{"compound": "orthorhombic AuNi₂Sn", "space_group": "Cmcm, No. 63", "system": "-2.4% uniaxial strain along [100]", "method": "DFT (PBEsol)", "atomic volume [Å³ per atom]": 14.2}
{"compound": "La3InC", "space_group": "Pm-3m", "method": "DFT (PBE)", "unit cell dimension a [Å]": 5.243, "ρ_calc [g/cm^3]": 6.261, "average nearest-neighbour interatomic distance [Å]": 2.839, "expt.": "a = 5.2 Å (powder X-ray diffraction)"}
{"compound": "SrCaTa2O6", "space_group": "P4/mmm", "method": "LAK", "density of states N(E) averaged over approximately EF ± 0.2 eV [states/eV per atom]": 0.249}
{"compound": "hexagonal Lu₃Sc₅Se", "space_group": "P6̄2m, No. 189", "method": "revPBE", "remark": "doubtful: it includes the strain energy of another functional's geometry", "enthalpy of formation [eV atom⁻¹]": -0.34}
{"compound": "1T-HfS₂", "method": "HSE06@PBE", "calculated band gap Eg [eV]": 1.73, "expt.": "band gap 1.96 eV (n-type)"}
{"compound": "rhombohedral LaGaO3", "space_group": "R-3c", "system": "+2.4% biaxial strain in the (0001) plane", "method": "PET-OMAD-S+D3(BJ) (machine-learned potential)", "strain energy Es [meV/atom]": 11.97, "⟨σ∥⟩ (tension positive) [GPa]": 6.183}
{"compound": "AlN", "method": "PET-OMat-S+D3(BJ) (machine-learned potential)", "remark": "without LO-TO splitting", "highest-frequency Γ mode without LO–TO splitting [cm^-1]": 722, "expt.": "AlN (F-43m): highest zone-centre phonon 646 cm⁻¹ (film, infrared spectroscopic ellipsometry)"}
{"compound": "Pb6CdSe7", "space_group": "R-3m", "method": "MACE-MPA-0 (machine-learned potential)", "incompressibility [GPa]": 45}